Computed values

SCAN predicts that CdMn3Se4 (P3m1) (under +2.4% of biaxial strain in the (0001) plane) has a highest spin magnetic moment among all atomic sites of 4.505 μB.
mBJ gives Bi substituting for Si (site 1 of 2) in ZrSi5N8 (I-4, #82) (1/10 substitution) a highest spin magnetic moment among all atomic sites of 0.221 μB.
r2SCAN gives the (010) surface of TiVO4 (Pmn21) (3.7 Å film) a highest spin magnetic moment among all atomic sites of 0.688 μB.
LDA gives SbNiO3 (R3) a highest spin magnetic moment among all atomic sites of 1.309 μB.
LDA predicts that H4FeMnO4 (P2/m, #10) (remark: not the ground state) has a highest spin magnetic moment among all atomic sites of 4.554 μB.
r2SCAN predicts that Na6MnCl8 (Fm-3m) has a highest spin magnetic moment among all atomic sites of 4.442 μB.
PBEsol gives ZnNi3O4 (R-3m, #166) a highest spin magnetic moment among all atomic sites of 1.279 μB.
PBE predicts that a neutral Sn vacancy in Sn3Ge3N8 (P-6) (28-atom cell) (remark: doubtful) has a highest spin magnetic moment among all atomic sites of 0.566 μB.
PBE gives a two-dimensional (2D) nanosheet of Cr2AsPS8 a highest spin magnetic moment among all atomic sites of 2.655 μB.
LDA gives Cl substituting for O (site 2 of 2) in ordered Sn0.5Si0.5O2 (C2221, #20) (12.5% Cl-doped) (remark: doubtful: differences from other cells or methods may come from unequal k-meshes, smearings or other settings) a highest spin magnetic moment among all atomic sites of 0.129 μB.
PBEsol gives Pd substituting for Li in LiAg3I4 (P-43m, #215) (1/4 substitution) a highest spin magnetic moment among all atomic sites of 0.438 μB.
LDA predicts that FePS3 (C2/m, #12) has a highest spin magnetic moment among all atomic sites of 2.865 μB. Experiment gives FePS3 (C2/m) an ordered moment of 4.52 μB (monoclinic layered, single crystal, for Fe, 2 K, single-crystal neutron diffraction).
HSE06 predicts that Be3CuO4 (Amm2, #38) has a highest spin magnetic moment among all atomic sites of 0.736 μB.
r2SCAN+D3(BJ) gives a two-dimensional (2D) nanosheet of VOCl (Pmmn, #59) (2 layers thick) a highest spin magnetic moment among all atomic sites of 1.876 μB.
PBEsol predicts that a neutral Y vacancy (6-fold site) in Y2SSe2 (P-6m2, #187) ((0001) biaxial strain ε = -1% (indexed on the ordered crystal's axes), 35 atoms per cell) has a highest spin magnetic moment among all atomic sites of 0.091 μB.
PBEsol+U gives the (10-10) surface of RbFeMo2O8 (P-3m1, #164) (9.7 Å thick) a highest spin magnetic moment among all atomic sites of 3.237 μB.
PBEsol+U gives Ni6MnO8 (R-3m, #166) a highest spin magnetic moment among all atomic sites of 3.052 μB.
PBE predicts that CuAlCr4S8 (F-43m) has a highest spin magnetic moment among all atomic sites of 2.729 μB. When it is measured, the ordered moment is 2.2 μB (for Cr, 2 K, powder neutron diffraction).
PBEsol gives a neutral Ga vacancy (site 4 of 5) in ordered Ga0.625Al0.375As (P3m1, #156) (cell size N_atoms = 48) a highest spin magnetic moment among all atomic sites of 0.110 μB.
PBE gives Ni6AlSi (P4/mmm, #123) a highest spin magnetic moment among all atomic sites of 0.156 μB.
HSE06 gives β-Mn2V2O7 (C2/m, #12) (remark: not the ground state) a highest spin magnetic moment among all atomic sites of 4.068 μB. Measurements on Mn2V2O7 (alpha, triclinic, P-1) find an ordered moment of 5.19 μB (single crystal, for Mn, 4 K, single-crystal neutron diffraction refinement).
PW91 gives rhombohedral BiFeO3 a highest spin magnetic moment among all atomic sites of 3.813 μB. Measurements on it find an ordered moment of 3.7 μB (perovskite, for Fe, neutron diffraction).
PBE predicts that a neutral W vacancy (site 3 of 3) in ordered W0.75Mo0.25O3 (P4, #75) (cell size N_atoms = 32) has a highest spin magnetic moment among all atomic sites of 0.277 μB.
PBE predicts that Ba2NaOsO6 (Fm-3m, #225) has a highest spin magnetic moment among all atomic sites of 0.249 μB.